| formula | symmetry | case | theory | remark | result | lab value |
|---|---|---|---|---|---|---|
| Al2Cu | I4/mmm | at 6 GPa | SevenNet-l3i5 (machine-learned potential) | - | minimum optical phonon frequency ω_min at the Γ point (imaginary modes negative) 172.0 cm-1 | - |
| LaYRh6Sn4 | P6/mmm | - | WC | doubtful | D(E) averaged from about 0.4 eV below to about 0.4 eV above EF 0.382 states/eV per atom | - |
| MoCrSi2 | P21 | -1.6% biaxial strain in the (100) plane | TPSS | - | D(E) averaged from about 0.2 eV below to about 0.2 eV above EF 0.851 states/eV per atom | - |
| zinc-blende InSb | F-43m | - | PBE | - | V/N 36.5 Å³/atom | volume = 33.98 Å³/atom (diffraction) |
| cubic perovskite magnesium zirconium trioxide | - | - | LDA | doubtful | directional harmonic mean hole mass ⟨1/mh*⟩⁻¹ 1.564 m_0 | - |
| Ba4PbZr5O15 | P4/mmm | - | MACE-MPA-0 (machine-learned potential) | - | E_f -3.21 eV/atom | - |
| InGa2As2Sb | Imm2 | -2% biaxial strain in the (001) plane | PET-OMat-S (machine-learned potential) | - | V/N 27.1 Å³/atom | - |
| RuV3O8 | Cmmm | -0.5% uniaxial strain along [001] | PET-OMat-S (machine-learned potential) | doubtful: it relaxed to a cell whose proportions differ from the given one's by over 8% | V/N 10.4 Å³/atom | - |